Calculations on LuNiPb (space group #189) with r2SCAN meta-GGA yield a volume per atom of 19.8 Å³ per atom.
Calculations on RbI2 (space group #139) with r2SCAN+rVV10 yield a volume per atom of 47.1 Å³ per atom.
With r2SCAN+rVV10, we obtain for C15H11N3O6 (space group P-1) a volume per atom of 9.8 Å³ per atom.
With r2SCAN meta-GGA, we obtain for Ba6Sc2Al4O15 (space group P2/c) a volume per atom of 15.0 Å³ per atom.
With r2SCAN meta-GGA, we obtain for AuTiS2 (space group P63/mmc) a volume per atom of 19.1 Å³ per atom.
With r2SCAN+U, we obtain for orthorhombic Cr2Mo3O12 (space group #60) a volume per atom of 16.1 Å³ per atom.
With r2SCAN meta-GGA, we obtain for Sc8CP3Se4 (space group #166) a volume per atom of 18.8 Å³ per atom.
With r2SCAN+rVV10, we obtain for RbLiPbCl6 (space group P312) a volume per atom of 30.0 Å³ per atom.
Calculations on V12Fe3Co (space group #47) with r2SCAN meta-GGA yield a volume per atom of 12.4 Å³ per atom.
With r2SCAN meta-GGA, we obtain for Co2Rh2Pt (space group #12) a volume per atom of 13.2 Å³ per atom.
Experimentally, K3Ce(PO4)2 (P21/m) has a volume of 14.57 Å³/atom (diffraction). With r2SCAN+U, we obtain for K3Ce(PO4)2 (space group #11) a volume per atom of 14.5 Å³ per atom.
With r2SCAN meta-GGA, we obtain for Au2ZnSn (space group #59) a volume per atom of 20.1 Å³ per atom.
Calculations on GdWO4I (space group #12) with r2SCAN meta-GGA yield a volume per atom of 19.4 Å³ per atom.
Calculations on Sc2ZrPd3 (space group #65) with r2SCAN meta-GGA yield a volume per atom of 18.2 Å³ per atom.
With r2SCAN+rVV10, we obtain for K2LiPS4 (space group #70) a volume per atom of 25.3 Å³ per atom.
Calculations on CaNi2AsP (space group #107) with r2SCAN meta-GGA yield a volume per atom of 15.2 Å³ per atom.